DFT results

FeOF [Pmc21] by r2SCAN+U -> magnetic moment 0.0 Bohr magnetons per atom
Ti2CrGe2 [P4/mbm] by DFT-r2SCAN -> magnetic moment 0.2 Bohr magnetons per atom
Mg2HfFeRh4 [P4/mmm] by DFT-r2SCAN -> magnetic moment 0.5 Bohr magnetons per atom
Pd7CuAu4 [P-1] by DFT-r2SCAN -> magnetic moment 0.1 Bohr magnetons per atom
GaCrSe3 [Pnma] by DFT-r2SCAN -> magnetic moment 0.0 Bohr magnetons per atom
Rb2TaBr6 [Fm-3m] by r2SCAN+rVV10 -> magnetic moment 0.1 Bohr magnetons per atom
mackinawite (FeS) [P4/nmm] by r2SCAN+rVV10 -> magnetic moment 0.0 Bohr magnetons per atom
antiperovskite Fe3RhN by DFT-r2SCAN -> magnetic moment 1.9 Bohr magnetons per atom; vs expt.: saturation moment per atom = 1.66 μB (powder, saturation magnetisation)
CuSe2O5 [P21/c] by r2SCAN+U -> magnetic moment 0.0 Bohr magnetons per atom
Li3Ca2OsO6 [C2/m] by DFT-r2SCAN -> magnetic moment 0.0 Bohr magnetons per atom
Ba2CuAlF9 [P21] by DFT-r2SCAN -> magnetic moment 0.1 Bohr magnetons per atom
NpSe2I2 [C2/m] by r2SCAN+rVV10 -> magnetic moment 0.0 Bohr magnetons per atom
CoFeCrO4 [Imma] by r2SCAN+U -> magnetic moment 0.1 Bohr magnetons per atom; vs expt.: CoFeCrO4 (spinel, Fd-3m): saturation moment per atom = 0.143 μB (4 K)
CaMn2(PO4)2 [C2/c] by r2SCAN+U -> magnetic moment 0.0 Bohr magnetons per atom
CrFe2Ir3 [Cmmm] by DFT-r2SCAN -> magnetic moment 0.0 Bohr magnetons per atom
Na2MnGeCl6 [R3] by r2SCAN+U -> magnetic moment 0.0 Bohr magnetons per atom
Sc4CoPt3 [I4/mmm] by DFT-r2SCAN -> magnetic moment 0.2 Bohr magnetons per atom
Ba5In2Bi [I4/mcm] by DFT-r2SCAN -> magnetic moment 0.3 Bohr magnetons per atom
CaMnB4 [Cmmm] by DFT-r2SCAN -> magnetic moment 0.0 Bohr magnetons per atom
KHgNiCl6 [C2] by r2SCAN+U+rVV10 -> magnetic moment 0.1 Bohr magnetons per atom
PaRhIn5 [P4/mmm] by DFT-r2SCAN -> magnetic moment 0.0 Bohr magnetons per atom
CsIn2NpBr6 [R3] by r2SCAN+rVV10 -> magnetic moment 0.4 Bohr magnetons per atom
CrGeAsO [Pmc21] by DFT-r2SCAN -> magnetic moment 0.0 Bohr magnetons per atom
La(SeO3)2 [C2/c] by DFT-r2SCAN -> magnetic moment 0.0 Bohr magnetons per atom
SrHgF5 [C2/c] by DFT-r2SCAN -> magnetic moment 0.0 Bohr magnetons per atom
MoCr8 [I4/mmm] by DFT-r2SCAN -> magnetic moment 0.0 Bohr magnetons per atom
Rb2Am3O6 [C2/m] by DFT-r2SCAN -> magnetic moment 1.5 Bohr magnetons per atom
K2TlCeBr6 [P21/c] by r2SCAN+U -> magnetic moment 0.1 Bohr magnetons per atom
VCu3Au12 [P4/mmm] by DFT-r2SCAN -> magnetic moment 0.0 Bohr magnetons per atom
RbFeIrAs2 [I-4m2] by DFT-r2SCAN -> magnetic moment 0.0 Bohr magnetons per atom
K3Yb(BO3)2 [Pnnm] by DFT-r2SCAN -> magnetic moment 0.1 Bohr magnetons per atom
Ti6NbZn [P4/mmm] by DFT-r2SCAN -> magnetic moment 0.0 Bohr magnetons per atom